When Heusler AlMn₂V is calculated with MACE-MPA-0 (machine-learned potential) (remark: without LO-TO splitting), the highest zone-center phonon frequency is 337 cm-1.
When Ge₃N₄ (#220) is calculated with HSE06@PBE, the computed smallest direct gap is 3.209 eV.
When NaScHf2O6 (I-42m) (at 8 GPa) is calculated with optB88-vdW, the hole mass (harmonic mean over directions) is 1.250 m_e.
When filled skutterudite LaP₁₂Ru₄ (-1% biaxial strain in the (001) plane) is calculated with PBE, the volume is 15 Å³/atom.
We ran r2SCAN on Hf₂O₈TiZr (#121) (+2% uniaxial strain along [110]) and found that its hole mass (harmonic mean over directions) is 1.707 m_e, its energy relative to the unstrained cell is -0.636 meV/atom and its uniaxial stress, positive in tension is -0.262 GPa.
We ran PBEsol on ZnGeN2 (P21/c) and found that its volume is 12 Å³/atom. Experimentally, ZnGeN2 (Pna21) has a volume of 11.40 Å³/atom (diffraction).
When CNTaZr (#123) (+1.6% uniaxial strain along [001]) is calculated with SevenNet-l3i5 (machine-learned potential), the energy relative to the unstrained cell is 3.958 meV/atom and the uniaxial stress, positive in tension is 6.558 GPa.
When MnP-type NiSi (#62) (-2% uniaxial strain along [001]) is calculated with PBE, the density of states within about 0.2 eV of the Fermi level is 0.265 states/eV per atom, the energy relative to the unstrained cell is 2.192 meV/atom and the uniaxial stress, positive in tension is -2.875 GPa.
When Au₂Cd₂O₅ (#164) is calculated with PBE+D3(BJ), the volume is 13 Å³/atom.
We ran PBE on Al₂MoTi (#47) and found that its formation energy is -0.3 eV/atom.
We ran r2SCAN on GaTe (#221) (remark: doubtful) and found that its density of states within about 0.2 eV of the Fermi level is 0.566 states/eV per atom.
We ran PBE on C₃FeMn₃ (#63) and found that its lattice constant a is 2.914 Å, its lattice constant b is 7.881 Å and its lattice constant c is 10.27 Å.
When PtSi₈Ti₆Zr (#6) is calculated with PBEsol, the volume is 15 Å³/atom.
We ran r2SCAN+D4 on zinc-blende GaN (F-43m) (+3% biaxial strain in the (110) plane, other dimensions held) and found that its computed band gap is 1.7 eV. Measurements on unstrained GaN (cubic, F-43m) find a band gap of 3.3 eV.
We ran rigid-ion Morse (force field) on ordered Ge₀.₂₅Si₀.₇₅O₂ (#65) (-2.25% uniaxial strain along [010], other dimensions held) and found that its energy relative to the unstrained cell is 7.424 meV/atom and its uniaxial stress, positive in tension is -12.76 GPa.
We ran PBEsol on GeSi3C3Sn (P3m1) (-1% uniaxial strain along [1-100]) and found that its density of states within about 0.2 eV of the Fermi level is 0.181 states/eV per atom.